{"formula": "TlInSeI6", "sg": "I-4", "xc": "N12-SX", "calculated band gap [eV]": 1.7}
{"formula": "Ti4GaC2As", "sg": "P-6m2", "xc": "LAK", "calculated band gap [eV]": 0.0}
{"formula": "RuCuAl6", "sg": "Cmmm", "xc": "rSCAN", "calculated band gap [eV]": 0.0}
{"formula": "Ti4RuCu", "sg": "P4/mmm", "xc": "HSE03", "calculated band gap [eV]": 0.0}
{"formula": "PtAg3", "sg": "Pm-3m", "case": "under biaxial strain of -1% in the (111) plane", "xc": "r2SCAN", "calculated band gap [eV]": 0.0}
{"formula": "Mg4GeSe5", "sg": "I4/m", "xc": "r2SCAN", "remark": "doubtful: the k-points may have missed a band edge, or a crossing of bands", "calculated band gap [eV]": 1.4}
{"formula": "In5Al", "sg": "C2/m", "xc": "HSE06", "remark": "doubtful: it relaxed to a cell whose proportions differ from the given one's by over 8%", "calculated band gap [eV]": 0.0}
{"formula": "Ga3AlN4", "sg": "Cm", "xc": "r2SCAN", "calculated band gap [eV]": 1.2, "experimental value": "Ga3AlN4 (alloy, P63mc): band gap = 3.95 eV (film, 106 nm, 300 K, spectroscopic ellipsometry)"}
{"formula": "RaNiBr6", "sg": "R-3m", "xc": "HSE06", "remark": "doubtful", "calculated band gap [eV]": 0.7}
{"formula": "Mg2SeTe", "sg": "R-3m", "xc": "r²SCAN0", "calculated band gap [eV]": 2.2}
{"formula": "BaLuO6I", "sg": "P312", "case": "under biaxial strain of +3% in the (0001) plane", "xc": "DD-r²SCANH+SOC", "calculated band gap [eV]": 5.6}
{"formula": "Li2AlGaI8", "sg": "C2", "xc": "r2SCAN", "calculated band gap [eV]": 3.2}
{"formula": "ScAlO3", "sg": "P21/m", "xc": "HSE06", "calculated band gap [eV]": 6.7}
{"formula": "Cs2PbCl2At2", "sg": "I4/mmm", "xc": "BEEF-vdW", "calculated band gap [eV]": 2.5}
{"formula": "Pb2GeSSe2", "sg": "I4mm", "case": "in the Pb2SnSSe2 lattice", "xc": "HSE06", "calculated band gap [eV]": 1.2}
{"formula": "Zn4Si", "sg": "Im-3m", "xc": "HSE06", "calculated band gap [eV]": 0.0}